Computed values

| crystal | space group | case | functional | remark | result | lab value |
|---|---|---|---|---|---|---|
| fluorite-type iron disilicide | - | -1% biaxial strain in the (111) plane | r2SCAN meta-GGA | - | density of states within about 0.2 eV of the Fermi level 0.829 states/eV per atom; mean Fermi velocity 4.257 10⁵ m/s; energy relative to the unstrained cell 1.554 meV/atom; mean in-plane stress, positive in tension -1.976 GPa | - |
| Ge2Si2C | R3m | +2.4% biaxial strain in the (0001) plane, other dimensions held | optB88-vdW | - | density of states within about 0.2 eV of the Fermi level 0.099 states/eV per atom | - |
| PtAl3 | Pm-3m | - | DFT-LDA | - | density of states within about 0.2 eV of the Fermi level 0.433 states/eV per atom; mean Fermi velocity 6.898 10⁵ m/s | - |
| Zr5Hg | P4/mmm | - | WC | - | density of states within about 0.2 eV of the Fermi level 1.188 states/eV per atom | - |
| La2Zn2Sn | Immm | - | HISS+SOC | - | density of states within about 0.2 eV of the Fermi level 0.708 states/eV per atom | - |
| FeSi-type manganese silicide | - | - | v2-sregTM | - | density of states within about 0.2 eV of the Fermi level 0.478 states/eV per atom; spin polarisation near the Fermi level -80.99 %; largest spin moment on one atom 1.085 μB | ordered moment = 0.4 μB (for Mn, roughly, in the limit of 0 K) |
| V3In | Pm-3n | - | r2SCAN meta-GGA | - | density of states within about 0.2 eV of the Fermi level 1.818 states/eV per atom | - |
| GeSn6C | P3m1 | +1.2% biaxial strain in the (0001) plane | HSE06 hybrid DFT | - | density of states within about 0.2 eV of the Fermi level 0.210 states/eV per atom; energy relative to the unstrained cell 2.597 meV/atom; mean in-plane stress, positive in tension 1.185 GPa | - |
| Zr2TiAu | P4/mmm | -1.6% biaxial strain in the (100) plane | HSE06 hybrid DFT | - | density of states within about 0.2 eV of the Fermi level 0.637 states/eV per atom; mean Fermi velocity 3.119 10⁵ m/s; energy relative to the unstrained cell 6.501 meV/atom; mean in-plane stress, positive in tension -3.304 GPa | - |
| BaMg2Au2 | I4/mmm | - | GGA-PBEsol | - | density of states within about 0.2 eV of the Fermi level 0.484 states/eV per atom; shear modulus (Hill average) 18.66 GPa; Young's modulus (Hill average) 50.02 GPa; elastic constant C11 70.10 GPa; elastic constant C12 39.91 GPa; elastic constant C13 43.72 GPa | - |
| MnFe2Al3 | P4/mmm | at 8 GPa | GGA-PBEsol | - | density of states within about 0.2 eV of the Fermi level 0.937 states/eV per atom; spin polarisation near the Fermi level -65.99 %; largest spin moment on one atom 2.051 μB | - |
| CsCdBi | P4/nmm | - | r2SCAN meta-GGA | - | density of states within about 0.2 eV of the Fermi level 0.107 states/eV per atom | - |
| monostrontium ruthenate | Imma | - | AM05 | - | density of states within about 0.2 eV of the Fermi level 0.533 states/eV per atom; spin polarisation near the Fermi level -15.51 %; largest spin moment on one atom 1.202 μB | SrRuO3 (perovskite, Pnma): ordered moment = 1.4 μB (for Ru, neutron diffraction) |
| ZrNbGaC | P-6m2 | - | HSE06 hybrid DFT | - | density of states within about 0.2 eV of the Fermi level 0.268 states/eV per atom | - |
| VRu2Ga | Fm-3m | - | r2SCAN+SOC | - | density of states within about 0.2 eV of the Fermi level 0.139 states/eV per atom | - |
| L10 TiGa | P4/mmm | - | MS-PBEl | - | density of states within about 0.2 eV of the Fermi level 0.630 states/eV per atom; mean Fermi velocity 4.633 10⁵ m/s | - |
| NbNi5 | F-43m | at 2 GPa | HSE06 hybrid DFT | - | density of states within about 0.2 eV of the Fermi level 0.435 states/eV per atom | - |
| HgSbP | P3m1 | - | DFT-LDA | - | density of states within about 0.2 eV of the Fermi level 0.200 states/eV per atom; mean Fermi velocity 5.336 10⁵ m/s | - |
| RhPd | P-3m1 | - | DFT-LDA | - | density of states within about 0.2 eV of the Fermi level 1.823 states/eV per atom; mean Fermi velocity 2.770 10⁵ m/s | - |
| VTiWSi6 | P2 | - | optB88-vdW | - | density of states within about 0.2 eV of the Fermi level 0.400 states/eV per atom | - |
| WNbSi2 | P4mm | - | r2SCAN meta-GGA | - | density of states within about 0.2 eV of the Fermi level 0.387 states/eV per atom; mean Fermi velocity 4.423 10⁵ m/s; Drude plasma energy (mean over directions) 4.076 eV; Drude plasma energy (in the basal plane) 4.742 eV; Drude plasma energy (along c) 2.211 eV; resistivity times mean free path, ρλ (mean over directions) 16.68 10⁻¹⁶ Ω m² | - |
| Na2RuBr6 | Fm-3m | - | GGA-PBEsol | - | density of states within about 0.2 eV of the Fermi level 0.498 states/eV per atom; spin polarisation near the Fermi level -94.82 %; largest spin moment on one atom 1.297 μB | - |
| MoGaO4 | Cmmm | - | MGGAC | - | density of states within about 0.2 eV of the Fermi level 0.167 states/eV per atom | - |
| BaSrNi4 | Immm | - | r2SCAN meta-GGA | doubtful: the average over energy may be far from the value at the Fermi level itself, and can even change the other way | density of states within about 0.2 eV of the Fermi level 1.175 states/eV per atom | - |
| TaWMoN3 | R3 | - | HSE06 hybrid DFT | - | density of states within about 0.2 eV of the Fermi level 0.391 states/eV per atom | - |
| NbPt2Ge3 | Pm | - | HSE06 hybrid DFT | - | density of states within about 0.2 eV of the Fermi level 0.289 states/eV per atom | - |
| Mg2Ni | I4/mcm | - | r2SCAN meta-GGA | doubtful | density of states within about 0.2 eV of the Fermi level 0.307 states/eV per atom | - |
| TaPt2 | Immm | - | HSEsol | - | density of states within about 0.2 eV of the Fermi level 0.402 states/eV per atom; mean Fermi velocity 7.716 10⁵ m/s | - |
| BaCdCu2Zn | I-4m2 | - | BEEF-vdW | - | density of states within about 0.2 eV of the Fermi level 0.476 states/eV per atom | - |
| AuTi2As3 | P-4m2 | - | DFT-LDA | - | density of states within about 0.2 eV of the Fermi level 0.513 states/eV per atom | - |
| K2HfRuO6 | Fm-3m | - | GGA-PBEsol | - | density of states within about 0.2 eV of the Fermi level 0.489 states/eV per atom; spin polarisation near the Fermi level 7.54 %; largest spin moment on one atom 0.127 μB | - |
| Zr3Se2 | I4/mmm | - | LAK | - | density of states within about 0.2 eV of the Fermi level 0.303 states/eV per atom | - |